formula & space group & case & theory & remark & result & experiment \\
\hline
BeMg4SSe4 & R3m & - & r2SCAN & - & lowest Γ-point phonon frequency excluding acoustic modes (imaginary reported as negative) 36.20 cm^-1; mean high-frequency relative permittivity 4.404; long-wavelength index of refraction (isotropic average) 2.099; extraordinary minus ordinary refractive index -0.022 & - \\
NaGeO6I & P312 & - & LAK & - & hole eff. mass (directional harmonic avg.) 4.317 m0 & - \\
Mn$_2$Ni$_3$Cu & P4/mmm & lattice parameters set to Mn$_2$Pd$_3$Cu values & BEEF-vdW & - & density of states within about 0.4 eV of the Fermi energy 0.872 states/eV per atom; maximum spin magnetic moment on a single atom 3.887 μB & - \\
rock-salt calcium oxide & Fm$\bar{3}$m & biaxially strained by +0.8% in the (111) plane & LDA & without LO-TO splitting & highest optical phonon frequency at Γ 284 cm^-1 & unstrained CaO (Fm-3m): highest zone-centre phonon 295 cm⁻¹ (infrared dielectric response) \\
ZrTiRu & I4mm & - & PBEsol & - & E$_f$ -0.4 eV atom⁻¹ & - \\
NbIrZn & Cmcm & - & HSE06 & - & atomic volume 16 Å^3/atom & - \\
Ag$_2$CuSbSe$_4$ & I$\bar{4}$2m & - & PET-OMat-S (machine-learned potential) & - & E$_f$ -0.1 eV atom⁻¹ & - \\
WNbMoAl & P4mm & - & PBEsol & - & product of resistivity and electron mean free path in the ab plane 9.672 10⁻¹⁶ Ω m²; ρλ along the c-axis 8.926 10⁻¹⁶ Ω m²; Poisson's ratio (Voigt–Reuss–Hill average) 0.362; speed of sound (longitudinal, polycrystalline) 5.309 km/s; transverse wave speed c$_T$ in a polycrystalline solid 2.466 km/s; Debye temperature (elastic) 328.8 K & - \\
ordered SnS$_{0.25}$Se$_{0.25}$Te$_{0.5}$ & R-3m, no. 166 & 6 GPa & PBEsol & - & calculated E$_g$ 0.0 eV & - \\
W$_2$MoRu & Fm$\bar{3}$m & - & vdW-DF3-opt1 & - & density of states within about 0.2 eV of the Fermi energy 1.112 states/eV per atom; mean Fermi speed 3.864 10⁵ m/s & - \\
YIn$_4$As$_5$ & I$\bar{4}$m2 & - & LDA & - & atomic volume 29 Å^3/atom & - \\
Pt4SeS3 & I-42m & - & r2SCAN & doubtful & hole eff. mass (directional harmonic avg.) 0.492 m0 & - \\
HgIn4P4Se & R3m & - & GAM & - & m$_e$* 0.05 m0 & - \\
CdAs$_2$ (cadmium diarsenide) & Pna2$_1$ & - & r2SCAN & - & lowest Γ-point phonon frequency excluding acoustic modes (imaginary reported as negative) 41.10 cm^-1; lattice thermal conductivity at 300 K, averaged over x, y and z 4.910 W/mK; average κ$_L$ at 300 K (isotopically pure) 4.944 W/mK & - \\
Cd$_2$HgZnTe$_4$ & P$\bar{4}$m2 & - & DD-r²SCANH & - & calculated direct band gap 1.302 eV & - \\
WCrSi$_2$C$_4$ & P3m1 & - & HISS & - & magnetic moment 0.3 Bohr magnetons per atom & - \\
SnZn$_4$Se$_5$ & Imm2 & biaxially strained by +1% in the (001) plane & r2SCAN & - & static k value 12 & - \\
tetragonal zircon BiVO4 & I41/amd & +0.75% biaxial strain in the (001) plane & r2SCAN & - & lowest Γ-point phonon frequency excluding acoustic modes (imaginary reported as negative) 63.79 cm^-1 & - \\
Ta$_2$W & I4/mmm & - & MACE-MPA-0 (machine-learned potential) & - & lowest Γ-point phonon frequency excluding acoustic modes (imaginary reported as negative) 141.5 cm^-1 & - \\
Au$_3$AsTe$_4$ & I$\bar{4}$2m & biaxially strained by +1.5% in the (001) plane & HSE06 & - & atomic volume 31 Å^3/atom & - \\
half-Heusler TaIrGe & - & biaxially strained by -2% in the (110) plane & HISS & - & calculated E$_g$ 1.8 eV & unstrained TaIrGe (cubic half-Heusler (LiAlSi-type), F-43m): band gap 1.64 eV (ceramic, 300 K, UV-vis diffuse reflectance) \\
Ti2SiC & P4/mmm & - & PBEsol & - & E$_f$ -0.3 eV atom⁻¹ & - \\
Au2SnCuIn2 & C2 & - & MACE-MPA-0 (machine-learned potential) & - & E$_f$ -0.1 eV atom⁻¹ & - \\
LaW$_2$Ge$_2$C & P4/mmm & - & rev-vdW-DF2 & - & atomic volume 17 Å^3/atom & - \\
NiCu3 & Cmmm & - & LDA & - & density of states within about 0.2 eV of the Fermi energy 0.531 states/eV per atom; mean Fermi speed 4.769 10⁵ m/s & - \\
BaSrCa$_2$O$_2$Te$_2$ & P3m1 & - & r2SCAN & - & m$_e$* 0.38 m0 & - \\
ordered Hf$_{0.5}$Ti$_{1.5}$Pd & P4mm & - & PBEsol & - & K$_0$ 153 GPa & - \\
Zn$_2$CdHgSe$_4$ & I$\bar{4}$2m & - & PET-OMat-S (machine-learned potential) & - & VRH shear modulus G 20.17 GPa; Young's modulus (Voigt–Reuss–Hill average) 53.20 GPa; C$_{11}$ 64.55 GPa; C$_{12}$ 40.34 GPa; C$_{13}$ 40.83 GPa; C$_{33}$ 67.19 GPa & - \\
Al$_2$S$_2$Se & I4$_1$md & - & PET-MAD-S 1.6 (machine-learned potential) & - & atomic volume 25 Å^3/atom & - \\
NaAlSe2O8 & C2/m & - & PBEsol & without LO-TO splitting & highest optical phonon frequency at Γ 968 cm^-1 & - \\
ordered Ta$_{0.5}$Nb$_{0.5}$W & Fm$\bar{3}$m & - & optB88-vdW & without LO-TO splitting & highest optical phonon frequency at Γ 227 cm^-1 & - \\
Pb$_5$Te$_3$SSe & Cm & - & SevenNet-0 (machine-learned potential) & - & K$_0$ 41 GPa & - \\